| Crystal | Symmetry | Theory | Energy of formation [eV/atom] | measured |
|---|---|---|---|---|
| Ba24HgHf5O36 | P-3 | r²SCAN0 | -3.0 | - |
| K2Bi4O11 | R-3c | r²SCAN | -1.1 | - |
| Li6MgTe4 | P-4m2 | r²SCAN | -1.2 | - |
| La3MoO7 | P212121 | r²SCAN+U | -3.3 | - |
| CuTiS2 | R3m | r²SCAN | -1.1 | - |
| Be5TiN4 | Pmmn | r²SCAN | -1.2 | - |
| chalcopyrite BeSiP2 | - | r²SCAN | -0.5 | - |
| Ca2Y2HfCO2N2 | P4/nmm | r²SCAN | -2.2 | - |
| lanthanum zirconium oxide (La2Zr2O7) | Fd-3m | r²SCAN | -3.8 | formation enthalpy -4102 kJ/mol (powder, 298 K, high-temperature oxide melt drop solution calorimetry) |
| Ti14SnV8CH3Se42 | R3 | r²SCAN+rVV10 | -1.1 | - |
| Ni4Ta2O9 | P-3c1 | r²SCAN+U | -2.2 | - |
| FeNiB | C2 | r²SCAN | -0.2 | - |